C6H7BrO4 (P21): theory against experiment

### Volume
| source | value | notes |
|---|---|---|
| r²SCAN+rVV10 | 10.15 Å³/atom | calculated |
| experiment | 10.81 Å³/atom | 173 K, diffraction |